First-principles data

## F8 Ni2 Pt1(001) surface in No. 12, 8.3 Å thick film
LDA+U results
remark: not the ground state
largest spin moment on one atom: 1.788 μB

## As1 Mn1 Nb1(10-10) surface in No. 189, 11.1 Å thick film
PBEsol+DMFT results
remark: not the ground state
largest lasting moment of a d shell in the paramagnet: 3.091 μB
largest instantaneous moment of a d shell: 3.337 μB

## Al1 Cu1 Ti4 in No. 123
LDA results
density of states within about 0.4 eV of the Fermi level: 0.950 states/eV per atom

## Ni1 Pd1 Pt5 Sn1 in No. 47
GGA-PBEsol results
volume: 14.9 Å³/atom

## ilmenite NiTiO3 in R-3
r²SCAN+rVV10 results
magnetic moment: 0.40 μB/atom
lab value: saturation moment per atom 0.446 μB (in a saturating field, 1.5 K, pulsed-field magnetisation)

## Ba1 Ga1 in No. 139, neutral Va<sub>Ba</sub> center (12-fold site), 64-atom supercell
r²SCAN results
mean outward shift of the defect site's first shell of neighbours: -0.106 Å
largest shift of a host atom: 0.506 Å

## As2 Ga4 In1 Sb3 in No. 22, Ge<sub>Ga</sub> center (site 2 of 2), 1 out of 12
HSE06 results
remark: doubtful: it includes the strain energy of another functional's geometry
substitution energy: 1.35 eV

## Cs3RbGd4Se8 in R-3m
HISS results
volume: 32.7 Å³/atom

## Co1 Ir1 in No. 164
HSE06 results
remark: doubtful: it includes the strain energy of another functional's geometry
formation energy: -0.04 eV/atom

## Ga2AlPSb2 in I-4m2, neutral Sb-on-Ga antisite, 30-atom cell, from the pure elements
r²SCAN results
formation energy: 1.67 eV

## Br6 Cd1 Mn2 in No. 12
HSE06 results
calculated band gap: 3.93 eV

## Au2 Ti1 Zn2(001) surface in No. 63, 4.3 Å thick film
GGA-PBEsol results
work function: 4.55 eV

## ordered Mg<sub>0.5</sub>Zn<sub>0.5</sub>Sc(110) surface in No. 99, 8.9 Å thick film
r²SCAN-L results
calculated band gap: 0.00 eV

## Ir2 Si1 in No. 62, Sn<sub>Si</sub> center, 1 out of 8
GGA-PBEsol results
density of states within about 0.4 eV of the Fermi level: 0.500 states/eV per atom

## O4 Sn2 Ti1 in No. 135
LDA results
calculated widest gap near the Fermi level: 0.998 eV
calculated gap between filled and empty levels: 0.998 eV
lab value: band gap 1.5 eV (powder, surface photovoltage spectroscopy)

## Bi1 I1 O2 Ra1(100) surface in No. 63, 6.2 Å thick film
HSE06 results
calculated smallest direct gap: 3.559 eV